DFT results

Compound, Symmetry, Method, Result, observed
SrZnBr4, I41/a, HSE06 hybrid DFT, theoretical band gap 4.71 eV, -
monoclinic RbHS, P2_1/m, r²SCAN+rVV10, net moment 0.00 μB/atom, -
rhombohedral Rb2Cd(SeO3)2, R-3m, HSE06 hybrid DFT, theoretical band gap 5.30 eV, "band gap 4.75 eV (powder, UV-vis diffuse reflectance)"
rhombohedral Au4Tl3, R-3m, PET-OMAD, rise of pressure for each kelvin at fixed volume and 300 K by a learned potential 4.86 MPa/K, -
cubic HeCs2PdI6, Fm-3m, r²SCAN+rVV10, net moment 0.00 μB/atom, -
orthorhombic Ca2Pt2Cd, Immm, r2SCAN meta-GGA, mean absorption of a small sphere in water from 700 to 1350 nm 10.0 μm² per μm³; mean absorption of a small sphere in water from 400 to 700 nm 20.8 μm² per μm³, -
CsAgCdTe2, P21/c, r²SCAN+rVV10, volume 33.2 Å³/atom, -
RbTi2F9, C2/c, r2SCAN meta-GGA, theoretical band gap 5.40 eV, -
double perovskite La2MgGeO6, -, r2SCAN meta-GGA, static permittivity 25.8, -
triclinic PtSc6Cl10, P-1, "an independent-particle absorption spectrum (r²SCAN+rVV10, shifted to HSE06's gap)", birefringence at 589 nm 0.644; refractive index at 589 nm 2.67; theoretical height of the onset of absorption above the band gap 0.09 eV, -
InHfF7, Amm2, r2SCAN meta-GGA, static permittivity 5.6, -
monoclinic RbBiSbF7, P2_1, r2SCAN meta-GGA, static permittivity 12.1, -
orthorhombic RbTiF5, Pmmn, r2SCAN meta-GGA, "electronic permittivity 2.33; lowest optical vibration at Γ 41 cm⁻¹; highest vibration at Γ, with the longitudinal shift 758 cm⁻¹; lowest polar vibration 67 cm⁻¹; static birefringence 4.35", -
MoSeS, Pm, r2SCAN meta-GGA, energy of formation -0.86 eV/atom, -
hexagonal CaRh6BeSi3, P-6m2, DFT (PBEsol), logarithmic mean energy of the phonons that couple 20.2 meV; product of λ and the phonons' mean square energy 169 meV², -
hexagonal Ba3AsN, P6_3/mmc, HSE06 hybrid DFT, theoretical band gap 1.53 eV, -